Calculated properties

cubic BN, -4.5% biaxial strain parallel to (001) by DFT (PBEsol) → lowest zone-center optical phonon frequency (negative if imaginary) 1117 cm⁻¹
tetragonal NiAl5 in P4/mmm by EAM (force field) → lowest zone-center optical phonon frequency (negative if imaginary) 81.65 cm⁻¹
cubic ordered Ga0.75Al0.25P in P-43m by DFT-LDA → mean atomic volume 20.1 Å^3/atom
hexagonal diamond Si, at a pressure of 2 GPa by PET-OMat-S (machine-learned potential) → mean atomic volume 20.0 Å^3/atom [experiment: Si (Fd-3m) at ambient pressure: volume = 20.02 Å³/atom (298 K, diffraction)]